Simulation summary

Al₃AsGaN₃ (#8) (under an applied pressure of 4 GPa) was studied in DFT-PBEsol, where its volume per atom equals 13 Å3/atom.
Within DFT-r2SCAN, Al₂Se₃ (#9) ((001) in-plane biaxial strain of +2%) (remark: without LO-TO splitting) is found to have a highest Γ-point phonon frequency of 420 cm⁻¹.
Be₂Cd₂HgS₆Zn (#8) (+2.25% shear deformation between [100] and [010]) was studied in GW (G0W0 from r²SCAN), where its calculated Eg equals 2.5 eV.
BaNb₂O₈Ti (#164) (ε_[112̄0] = -1.5%, uniaxial) was studied in DFT-r2SCAN, where its volume per atom equals 17 Å3/atom.
Within vdW-DF-cx, AuS₃SrY (#63) is found to have a formation enthalpy of -1.8 eV/atom.
Br₃CsK₂ (#139) was studied in SevenNet-l3i5 (machine-learned potential), where its wavenumber of the lowest-lying optical phonon at the Brillouin zone centre (negative if imaginary) equals 18.52 cm⁻¹.
Ge₃OsSm (#107) was studied in DFT-PBEsol, where its volumetric mass density equals 9.604 g/cc, its average distance from each atom to its closest neighbor equals 2.549 Å, its cell length a equals 4.379 Å, its cell length c equals 10.07 Å and its mean bond length between the Sm site and its 17 nearest neighbours equals 3.343 Å.
AlBN₂ (#160) (ε_[0001] = +0.75%, uniaxial) was studied in DFT-r2SCAN, where its wavenumber of the lowest-lying optical phonon at the Brillouin zone centre (negative if imaginary) equals 167.9 cm⁻¹, its directionally averaged lattice thermal conductivity κL at room temperature equals 33.89 W m⁻¹ K⁻¹, its κph(300 K) perpendicular to the c axis equals 36.00 W m⁻¹ K⁻¹ and its isotropic average of the lattice thermal conductivity tensor at room temperature in the absence of isotopic disorder equals 34.44 W m⁻¹ K⁻¹.
GeLi₂S₂Se₂Sn (#8) was studied in mBJ (remark: doubtful), where its me* equals 0.63 m_0.
D019 Fe₃Ga was studied in PBEsol+DMFT, where its maximum PM-phase persistent d-shell moment equals 1.455 Bohr magnetons, its largest equal-time local magnetic moment of any d shell equals 2.180 Bohr magnetons and its quasiparticle mass enhancement equals 3.715.
CoGaRuTi (#216) was studied in DFT-PBEsol, where its volume per atom equals 13 Å3/atom.
Within DFT-r2SCAN, AlCuMo (#129) is found to have a volumetric mass density of 7.360 g/cc, an average distance from each atom to its closest neighbor of 2.574 Å, a cell length a of 3.137 Å, a cell length c of 8.551 Å and a mean bond length between the Mo site and its 14 nearest neighbours of 2.843 Å.
InS₃Sb (#36) was studied in DFT (LDA), where its volume per atom equals 23 Å3/atom.
Within r²SCAN+D3(BJ)-ATM, AuO₂Sr (#166) is found to have a DOS within ~0.4 eV of EF of 1.136 states/eV per atom.
Within DFT-PBEsol, AgPt (#129) ((2+2) SL) is found to have a room-temperature resistivity of 11 μΩ·cm.
Within DFT (LDA), AsAuKRb (#11) is found to have a formation enthalpy of -0.5 eV/atom.
Y2PdAl6 (P-3m1) was studied in DFT-r2SCAN, where its phonon-limited basal-plane resistivity at room temperature equals 29.40 μΩ·cm, its phonon-limited resistivity along the c axis at room temperature equals 32.01 μΩ·cm, its λ equals 0.395 and its electronic MFP λe (T = 300 K) equals 6.637 nm.
Cd₄MgSeTe₄ (#160) was studied in PET-OMAD-S+D3(BJ) (machine-learned potential) (remark: without LO-TO splitting), where its highest Γ-point phonon frequency equals 276 cm⁻¹.
Within DFT-PBEsol, Al3P2As (P3m1) is found to have a static dielectric constant ε0 of 11.
Ag₄GaPt₂Si (#187) was studied in PET-OMAD-S (machine-learned potential), where its formation enthalpy equals -0.2 eV/atom.
AlAs was studied in PBEsol+SOC, where its calculated Eg equals 1.2 eV. Measurements on it find a band gap of 2.15 eV (zincblende, 300 K, indirect).
Within DFT (LDA), β-AsBiO₄ is found to have a volume per atom of 12 Å3/atom. When it is measured, the volume is 12.58 Å³/atom (diffraction).
BaPbTe₂ (#160) was studied in DFT-PBEsol, where its me* equals 0.22 m_0.
Within DFT-PBEsol, Cu₂FeO₆Sr₃ (#12) is found to have a net spin moment of 0.3 μB/atom.